Simulation summary

We ran PBE0 on monoclinic ordered In0.5Ga0.5PO4 (C2) and found that its volume is 15.8 Å³ per atom.
We ran rigid-ion Morse (force field) on trigonal MgSrO2 (P3121) and found that its volume is 15.8 Å³ per atom.
When rhombohedral Zn2HgBeS4 (R3m) is calculated with DFT (r2SCAN), the volume is 19.7 Å³ per atom.
When moganite (silica) (biaxially strained by +1.5% in the (010) plane) is calculated with r2SCAN+D3(BJ)-ATM, the volume is 12.7 Å³ per atom. Experiment gives unstrained SiO2 (C2/c) a volume of 12.67 Å³/atom (298 K, diffraction).
We ran DFT (PBEsol) on monoclinic Nb5Hf (C2/m) and found that its volume is 18.1 Å³ per atom.
When cubic NiCuSb (F-43m) is calculated with MS2, the volume is 15.7 Å³ per atom.
When KSrRhF6 (P312) (+1% biaxial strain in the (11-20) plane) is calculated with SevenNet-l3i5 (machine-learned potential), the volume is 17.4 Å³ per atom.
We ran rVV10 on Ag2WS4 (I-42m) and found that its volume is 24.7 Å³ per atom.
When Ga2GeO5 (Cmcm) is calculated with MACE-MPA-0 (machine-learned potential), the volume is 11.1 Å³ per atom.
We ran DFT (PBEsol) on rhombohedral ZnK2Cs2P2 (R-3m) and found that its volume is 37.2 Å³ per atom.
We ran r2SCAN0 on rhombohedral Ag3Na3Sb2 (R-3m) (+2% strain applied along the [0001] axis) and found that its volume is 26.4 Å³ per atom.
When rhombohedral Au3Cs3P2 (R-3m) (+0.75% strain applied along the [11-20] axis) is calculated with hybrid DFT (HSE06), the volume is 33.5 Å³ per atom.
When hexagonal CuPt5 (P-62m) is calculated with DFT (PBEsol), the volume is 14.6 Å³ per atom.
When CdZn2Se3 (P3m1) (at 1.5 GPa) is calculated with WC, the volume is 23.6 Å³ per atom.
We ran hybrid DFT (HSE06) on CaLaRu4P4 (Cmmm) and found that its volume is 16.4 Å³ per atom.
When orthorhombic ZrNbCN (Pmm2) is calculated with r2SCAN-L, the volume is 11.7 Å³ per atom.
We ran DFT (PBEsol) on orthorhombic ordered InTe0.5S0.5 (Pmn21) (remark: doubtful: it relaxed to a cell whose proportions differ from the given one's by over 8%) and found that its volume is 27.4 Å³ per atom.
We ran DFT (LDA) on Ru2CoAl3 (P-3m1) and found that its volume is 12.3 Å³ per atom.
When hexagonal Ru6Ge2Si (P-6) is calculated with DFT (PBEsol), the volume is 13.8 Å³ per atom.
We ran DFT (r2SCAN) on monoclinic ordered K0.5Rb0.5AlSe2 (Pm) and found that its volume is 34.1 Å³ per atom.
We ran r2SCAN+SOC on rhombohedral AlMg3Ba2 (R-3m) and found that its volume is 31.6 Å³ per atom. In the lab, AlMg3Ba2 (P63/mmc) shows a volume of 29.41 Å³/atom (293 K, diffraction).
When monoclinic Ta2Y2La3O12 (Cm) is calculated with DFT (r2SCAN), the volume is 14.7 Å³ per atom.
We ran PET-OMAD-S (machine-learned potential) on trigonal ordered Nb0.5Ta0.5SiC2 (P3m1) (-1.6% strain applied along the [11-20] axis) and found that its volume is 12.1 Å³ per atom.
When orthorhombic ordered RbBr0.75I0.25 (Cmmm) is calculated with DFT (r2SCAN), the volume is 43.8 Å³ per atom.
We ran DFT (r2SCAN) on trigonal ordered Pb2SnSe0.5Te2.5 (P3m1) and found that its volume is 33.1 Å³ per atom.
When spinel zinc gallate (Fd-3m) (-1.5% strain applied along the [111] axis) is calculated with GFN1-xTB (tight binding), the volume is 11.6 Å³ per atom.
We ran PET-OMAD-S (machine-learned potential) on monoclinic HgBa2AsSb (P21/m) and found that its volume is 35.6 Å³ per atom.
We ran DFT (r2SCAN) on cubic Er3CdN (Pm-3m) and found that its volume is 21.7 Å³ per atom.
When A-lanthana (+0.75% strain applied along the [1-100] axis) is calculated with DFT (r2SCAN), the volume is 16.5 Å³ per atom. In experiments on unstrained La2O3 (Ia-3), the volume is 18.62 Å³/atom (diffraction).
When CaBeAsH (P3m1) is calculated with hybrid DFT (HSE06), the volume is 14.5 Å³ per atom.
We ran OFR2 on tetragonal AuZnCa2N (P4/mmm) and found that its volume is 18.6 Å³ per atom.
We ran BLYP on BaSr3Au4Sb4 (C2/m) and found that its volume is 31.9 Å³ per atom.